Computed values

r2SCAN predicts that the (110) surface of Sc5As4S (I4/m) (12.0 Å film) has a density of states within about 0.2 eV of the Fermi energy of 0.217 states/eV per atom.
r2SCAN predicts that an As atom occupying a Sb lattice site in cubic Ba2MgO6Sb (#225) (substitution level 1/4) has a substitutional energy of 0.86 eV.
LDA gives an O atom occupying a Cl lattice site (site 2 of 4) in monoclinic ordered Ga0.5Al0.5Cl2 (#14) (substitution level 1/16) a computed largest gap near EF of 2.614 eV and a computed electronic gap between occupied and empty levels of 0.404 eV.
LDA gives a neutral Ti interstitial in Ti8N3O (C2/m) (36-atom cell) a density of states within about 0.4 eV of the Fermi energy of 0.723 states/eV per atom.
vdW-DF2 gives tetragonal Co2PdPt (#123) a net spin moment of 1.07 μB/atom.
LDA predicts that rhombohedral La2O3 (#167) has a computed largest gap near EF of 3.607 eV and a computed electronic gap between occupied and empty levels of 3.607 eV. As measured, La2O3 (P-3m1) has a band gap of 5.5 eV (optical edge).
MACE-MPA-0+D3(BJ) (machine-learned potential) predicts that triclinic BiNbO4 has a heat of formation of -2.28 eV atom⁻¹.
r2SCAN predicts that CaRuRhC2 (I-4m2) has a mean atomic volume of 14.0 Å3/atom.
PBEsol predicts that the neutral La vacancy (next to 3 Sb and 3 Te) in triclinic BiLa6Sb3Te2 (#2) (supercell of 36 atoms) has a density of states within about 0.4 eV of the Fermi energy of 0.297 states/eV per atom.
r2SCAN gives a Si atom occupying an Al lattice site (site 2 of 2) in rhombohedral ordered In0.5Al0.5Sb (#160) (substitution level 1/8) a length of lattice vector a of 4.510 angstrom, a lattice constant c of 44.02 angstrom, an average of the 4 shortest interatomic distances from the doping site of 2.697 angstrom and a relative change in volume per atom of 0.210 %.
r2SCAN gives the (010) surface of Bi2InSbTe6 (Imm2) (9.5 Å film) a density of states within about 0.2 eV of the Fermi energy of 0.533 states/eV per atom.
HSE06 predicts that Ba3Au2Ge4 (C2/m) (remark: doubtful: it includes the strain energy of another functional's geometry) has a heat of formation of -0.65 eV atom⁻¹.